## GeAs [P63mc]
r²SCAN+D4 results
volume: 23.9 Å³ per atom

## antifluorite K$_2$O [#225]
hybrid DFT (HSE06) results
volume: 21.8 Å³ per atom
measured: volume = 22.22 Å³/atom (diffraction)

## V$_2$H$_2$O [#12]
DFT (r2SCAN) results
volume: 9.6 Å³ per atom

## Pb2GeSe4 [Ama2]
HSEsol results
volume: 27.4 Å³ per atom

## ScSrO$_2$F [#63]
r²SCAN+rVV10 results
volume: 13.2 Å³ per atom

## sodium manganese oxide (NaMnO$_2$) [#62]
r²SCAN+U+rVV10 results
volume: 10.8 Å³ per atom
measured: NaMnO2 (C2/m): volume = 10.70 Å³/atom (diffraction)

## intermetallic ScRuSn [#189]
DFT (r2SCAN) results
volume: 18.5 Å³ per atom

## PtK$_2$I$_2$F$_2$ [#71]
DFT (r2SCAN) results
volume: 29.5 Å³ per atom

## barium titanium oxide (BaTiO$_3$) [#194]
r²SCAN+rVV10 results
volume: 13.4 Å³ per atom
measured: BaTiO3 (R3m): volume = 12.85 Å³/atom (diffraction)

## monoclinic As$_2$Se$_3$ [#14]
DFT (r2SCAN) results
volume: 28.2 Å³ per atom
measured: volume = 25.93 Å³/atom (diffraction)

## YbNi2H7 [C2/m]
DFT (r2SCAN) results
volume: 7.6 Å³ per atom

## rubidium copper vanadium sulfide (Rb$_2$CuVS$_4$) [#5]
r²SCAN+rVV10 results
volume: 25.3 Å³ per atom
measured: Rb2CuVS4 (Fddd): volume = 26.55 Å³/atom (293 K, diffraction)

## lithium nickel oxide (LiNi$_2$O$_4$) [#91]
r²SCAN+U results
volume: 9.2 Å³ per atom

## intermetallic LiSc$_2$Al$_3$ [#194]
DFT-PBE results
volume: 18.2 Å³ per atom

## ZrOSe [#187]
HSE06+D3 results
volume: 15.0 Å³ per atom

## lithium manganese fluoride (LiMnF$_4$) [#14]
HSE06+D3 results
volume: 10.8 Å³ per atom

## BeAgAsO$_4$ [#166]
r²SCAN+rVV10 results
volume: 12.8 Å³ per atom

## copper palladium chloride (Cu$_2$PdCl$_4$) [#5]
HSEsol results
volume: 22.6 Å³ per atom

## tantalum iridium boride (Ta$_2$Ir$_2$B$_7$) [#187], non-spin-polarized
DFT-PBE results
volume: 9.9 Å³ per atom

## sodium lanthanum molybdenum sulfide (Na$_3$La$_3$Mo$_{20}$S$_{46}$) [#1]
r²SCAN+rVV10 results
volume: 19.3 Å³ per atom

## copper mercury gallium iodide (CuHgGaI$_6$) [#5]
r²SCAN+rVV10 results
volume: 41.6 Å³ per atom

## cesium uranium niobium oxide (CsUNbO$_6$) [#14]
r²SCAN+U results
volume: 19.0 Å³ per atom
measured: volume = 18.50 Å³/atom (diffraction)

## Y2Mg2Ru [I4/mmm]
DFT (r2SCAN) results
volume: 23.9 Å³ per atom

## intermetallic Rb$_3$Pt$_4$Tl$_3$ [#65]
DFT (r2SCAN) results
volume: 29.7 Å³ per atom